Simulation summary

formula  symmetry  system  functional  remark  net magnetization [μB per atom]  experiment
YFe<sub>2</sub>S<sub>3</sub>  P-3m1  -  WC  not the ground state  1.15  -
Au<sub>2</sub>CrO<sub>2</sub>  P-3m1  -1% equibiaxial strain in (0001)  r²SCAN  doubtful: the k-mesh, or the interpolation on it, may be too coarse  0.54  -
Fe<sub>2</sub>Rh  Fd-3m  -  r²SCAN+SOC  -  2.16  -
MnMoF<sub>6</sub>  R-3  -  r²SCAN  -  0.88  -
HfVSi<sub>2</sub>O<sub>7</sub>  C2  at 1.5 GPa  PBEsol+SOC  -  0.27  -
ScFe  Pm-3m  -  MS0  -  0.00  -
Co2P2O7  C2/m  -  r²SCANh  -  0.55  -
Na<sub>2</sub>InRhCl<sub>6</sub>  R3  same cell size and shape as Na<sub>2</sub>LiRhCl<sub>6</sub>  r²SCAN  -  0.20  -
half-Heusler CoNbSb  -  same cell size and shape as CoZnSb  MS2  -  0.00  -
CdIrF6  R-3  -  HSE06  -  0.12  -
Pd<sub>2</sub>Ni  I4/mmm  uniaxial [001] strain of +3%  r²SCAN  -  0.53  -
MnFeB<sub>2</sub>  Amm2  -  HSE06  -  1.27  MnFeB2 (alloy, Pnma): saturation moment per atom = 0.6816 μB (magnetometry)
CrAg<sub>5</sub>  Cmmm  -  r²SCAN  -  0.00  -
MoV<sub>2</sub>S<sub>6</sub>  R-3  same cell size and shape as MoSn<sub>2</sub>S<sub>6</sub>  rVV10+SOC  -  0.44  -
Li3CrMo2O6  C2/m  -  OFR2  not the ground state  0.10  -
Sr<sub>2</sub>AuCoSi<sub>2</sub>  P-4m2  -  HSE12s  not the ground state  0.33  -